r2SCAN meta-GGA run on Cu2ZnGeSe2S2 (Pmn21) (remark: without LO-TO splitting) finished: highest optical phonon frequency at Γ = 362 cm^-1
r2SCAN meta-GGA run on Ca6Ge2NF (Fm-3m) (remark: has imaginary modes; without LO-TO splitting) finished: highest optical phonon frequency at Γ = 471 cm^-1
r2SCAN+rVV10 run on ZrS2 (R-3m) (remark: without LO-TO splitting) finished: highest optical phonon frequency at Γ = 353 cm^-1 [lab value: ZrS2 (P-3m1): highest zone-centre phonon = 335 cm⁻¹ (Raman at room temperature)]
r2SCAN meta-GGA run on Sr₂ScCrAsO₃ (P4/nmm, tetragonal) (remark: has imaginary modes; without LO-TO splitting) finished: highest optical phonon frequency at Γ = 654 cm^-1
r2SCAN meta-GGA run on Cu₂AuAsSe₄ (I-42m, tetragonal) (remark: without LO-TO splitting) finished: highest optical phonon frequency at Γ = 229 cm^-1
r2SCAN+rVV10 run on Mg(XeF2)2(AsF6)2 (Pbam) (remark: without LO-TO splitting) finished: highest optical phonon frequency at Γ = 758 cm^-1
r2SCAN+rVV10 run on ethanol (C₂H₆O) (Pc, monoclinic) (remark: without LO-TO splitting) finished: highest optical phonon frequency at Γ = 3310 cm^-1
r2SCAN meta-GGA run on BaIn₂F₈ (C2/m, monoclinic) (remark: without LO-TO splitting) finished: highest optical phonon frequency at Γ = 470 cm^-1
r2SCAN meta-GGA run on Hf₂FePdSb₂ (I-42d, tetragonal) (remark: without LO-TO splitting) finished: highest optical phonon frequency at Γ = 260 cm^-1
r2SCAN meta-GGA run on Na₆O(SO₄)₂ (Fm-3m, cubic) (remark: without LO-TO splitting) finished: highest optical phonon frequency at Γ = 1132 cm^-1
r2SCAN+U run on CoTi3Sn2(PO4)6 (P1) (remark: without LO-TO splitting) finished: highest optical phonon frequency at Γ = 1241 cm^-1
r2SCAN meta-GGA run on NaH₂PO₄·H₂O (Pna2₁, orthorhombic) (remark: without LO-TO splitting) finished: highest optical phonon frequency at Γ = 3638 cm^-1
r2SCAN+rVV10 run on NaBaBi (P-62m, hexagonal) (remark: without LO-TO splitting) finished: highest optical phonon frequency at Γ = 173 cm^-1
r2SCAN meta-GGA run on silver(II) disulfate (P-1, triclinic) (remark: without LO-TO splitting) finished: highest optical phonon frequency at Γ = 1335 cm^-1
r2SCAN meta-GGA run on Hf2NiRuSb2 (I-42d) (remark: without LO-TO splitting) finished: highest optical phonon frequency at Γ = 231 cm^-1
r2SCAN meta-GGA run on Na₂PdSe₂ (Cmc2₁, orthorhombic) (remark: without LO-TO splitting) finished: highest optical phonon frequency at Γ = 237 cm^-1